Calculated properties

## BaCuHfO4 (I4mm), at 8 GPa
r2SCAN+rVV10 results
remark: doubtful
density of electronic states g(E) within roughly 0.2 eV on either side of the Fermi level: 0.090 states/eV per atom

## hexagonal Ta3PbS6 (No. 193)
DFT-LDA results
density of electronic states g(E) within roughly 0.4 eV on either side of the Fermi level: 0.266 states/eV per atom

## orthorhombic Na2PtO3 (No. 70), -1% biaxial strain in the (001) plane
HSE06@PBE results
theoretical minimum vertical band gap: 3.259 eV

## Rb2MgC2O6 (R-3m)
MACE-MPA-0 (machine-learned potential) results
bulk modulus K: 52 GPa

## rhombohedral Zr4Pt3NiGe4 (No. 160)
MACE-MPA-0 (machine-learned potential) results
formation energy per atom: -0.92 eV per atom

## triclinic Sn3SeO6 (No. 2), +1.6% biaxial strain in the (001) plane
HSE06@PBE results
theoretical minimum vertical band gap: 2.847 eV

## NbMo5IrPt (Pmm2)
r2SCAN meta-GGA results
V/N: 15.7 A^3/atom

## MnBi (P63/mmc), +2.4% biaxial strain in the (0001) plane, other dimensions held
SevenNet-l3i5 (machine-learned potential) results
elastic strain energy: 8.696 meV per atom
mean in-plane stress σ_∥ (positive = tensile): 2.408 GPa

## monoclinic IrPt2PdSi4 (No. 6)
SevenNet-0 (machine-learned potential) results
lowest zone-center optical phonon frequency (negative if imaginary): 24.55 cm⁻¹

## cubic titanium arsenide (No. 225), on the lattice of ZrAs
PET-MAD-S 1.6 (machine-learned potential) results
bulk modulus K: 58 GPa

## orthorhombic TaTiN2 (No. 44), +1% biaxial strain in the (010) plane
GGA-PBEsol results
density of electronic states g(E) within roughly 0.2 eV on either side of the Fermi level: 0.693 states/eV per atom
average Fermi velocity: 2.401 10⁵ m/s
elastic strain energy: 4.607 meV per atom
mean in-plane stress σ_∥ (positive = tensile): 7.071 GPa

## TaNbNi2Al4 (Cm)
GGA-PBEsol results
cell length a: 8.926 Å
length of lattice vector b: 3.763 Å
lattice constant c: 7.573 Å
calculated density: 7.189 g/cm^3
mean nearest-neighbour (NN) spacing: 2.646 Å
cell angle beta (conventional cell): 115.0 °

## Pb3Zr2O7 (I4/mmm), at 12 GPa
mBJ results
directionally averaged hole effective mass (harmonic mean): 0.590 m_0

## orthorhombic Sn2CO6 (No. 21)
HSE06 hybrid DFT results
theoretical minimum vertical band gap: 3.346 eV

## tetragonal In5Sb3As2 (No. 119)
PET-OMat-S (machine-learned potential) results
formation energy per atom: -0.15 eV per atom

## cubic NiTi2 (No. 225)
GGA-PBE results
V/N: 16.7 A^3/atom
experimental value: NiTi2 (Fd-3m): volume = 14.94 Å³/atom (diffraction)